First-principles data

Crystal, Symmetry, Case, experiment, Method, Remark, Result
Ge₂BiSbTe₂Se₃, "Cm, #8", -, -, PET-MAD-S 1.6 (machine-learned potential), -, formation energy per atom -0.16 eV per atom
Mg₂SnSiO₆, "R3, #146", -, -, GGA-PBE, doubtful, mh* (harmonic average over directions) 2.352 m0
rock-salt titanium(III) nitride, -, "(001) face, 6.3 Å film", TiN (Fm-3m): work function = 3.74 eV (approximate value), r²SCAN, -, work function Φ 2.73 eV
Ti₂CN, "R-3m, #166", "(10-10) face, 3.5 Å film", -, PET-OMAD-S (machine-learned potential), -, E_surf 3.02 J/m²
Mg₂Cd₂HgS₅, "R3m, #160", "(11-20) face, 4.1 Å film", -, GGA-PBEsol, -, calculated min. direct gap 2.228 eV
tetragonal tungsten silicide, -, -, -, GGA-PBEsol, -, density of states N(E) averaged over approximately EF ± 0.2 eV 0.088 states/eV per atom
rutile nickelous fluoride, "P4₂/mnm, #136", "neutral interstitial F, 24-atom cell", -, PBE0, -, calculated E_gap (HOMO-LUMO) 2.228 eV; total magnetization of the cell 1 Bohr magnetons; largest local magnetic moment (spin contribution) 1.991 Bohr magnetons
Hf₄S₄TeSe₃, -, two-dimensional structure, -, GGA-PBE, -, VBM depth below vacuum 5.46 eV
NbGeSb, "P4/nmm, #129", -, -, GGA-PBEsol, -, density of states N(E) averaged over approximately EF ± 0.2 eV 0.265 states/eV per atom
ilmenite nickel titanium trioxide, -, "(0001) face, 9.2 Å film", -, MACE-MPA-0 (machine-learned potential), -, E_surf 1.27 J/m²
1T-hafnium(IV) sulfide, "P-3m1, #164", "Zr substitutional on Hf, 1 in 9", -, PET-MAD-S 1.6+D3(BJ) (machine-learned potential), -, substitution energy 0.02 eV
In₂AlP₃, "Cc, #9", "(010) face, 12.2 Å film", -, HSE06@PBE, -, calculated energy gap 1.88 eV
Mg₃Zn₅O₈, "P3m1, #156", "neutral antisite Zn on the Mg sublattice (site 2 of 3), 48-atom cell", -, mBJ, -, calculated largest energy gap near the Fermi level 3.076 eV; calculated E_gap (HOMO-LUMO) 3.076 eV
In4AlPAs4, Imm2, -, -, LDA, doubtful: it includes the strain energy of another functional's geometry, formation energy per atom -0.26 eV per atom
pyrochlore lanthanum dititanate, "Fd-3m, #227", -, -, GGA-PBE, doubtful: it includes the strain energy of another functional's geometry, formation energy per atom -3.26 eV per atom
Ba₃SrS₆, "Imm2, #44", -, -, HSE, doubtful: it includes the strain energy of another functional's geometry, mixing energy relative to Ba₂S₃ and Sr₂S₃ in the I41md structure 5.272 meV per atom
SrCa₆Pb, "P4/mmm, #123", -, -, GGA-PBE, -, density of states N(E) averaged over approximately EF ± 0.4 eV 0.838 states/eV per atom
Mg₃ZnS₄, "P-6m2, #187", "Li substitutional on Zn, 1 in 4", -, GGA-PBEsol, -, substitution energy -0.13 eV
Pt₃SeS₅, "R3, #146", "two-dimensional structure, 2 layers", -, r2SCAN+rVV10, doubtful, EA 5.04 eV
KH₂OBr₂Cl, "Pc, #7", -, -, GGA-PBEsol, -, volume per atom 22.1 A^3/atom
Ga₂TeSe, "P3m1, #156", "two-dimensional structure, 2 layers", "GaTe0.5Se0.5 (alloy, monoclinic, C2/m): band gap = 1.8 eV (nanostructure, photoluminescence)", HSE06@PBE, -, calculated min. direct gap 1.678 eV
HfSSe, "P3m1, #156", "two-dimensional structure, 2 layers", -, LDA, doubtful, EA 5.51 eV
Al4P2AsSb, R3m, "(11-20) surface, 8.1 Å film", -, r2SCAN+D3(BJ), -, calculated min. direct gap 1.485 eV
diantimony trisulfide (Sb₂S₃), "C2/m, #12", "two-dimensional structure, 3 layers", -, PBE+D3(BJ), -, EA 4.87 eV